First-principles data

mBJ gives SiC (#156) (at 2.5 GPa) a calculated band-gap energy of 2.7 eV. Measurements on SiC (6H) at ambient pressure find a band gap of 3.02 eV (below 5 K).

r²SCAN gives TiP-type ZrAs (P63/mmc) (+2% biaxial strain in the (0001) plane) a V/N of 21 Å³/atom. Experimentally, unstrained ZrAs (P63/mmc) has a volume of 20.16 Å³/atom (diffraction).

PET-OMAD-S (machine-learned potential) gives hcp Hf (P63/mmc) (+4.5% shear strain between [0001] and [11-20]) (remark: without LO-TO splitting) a highest optical phonon frequency at Γ of 118 cm-1.

GGA-PBEsol predicts that Rb<sub>2</sub>Te (#225) (on the lattice of K2Te) has a static k value of 5.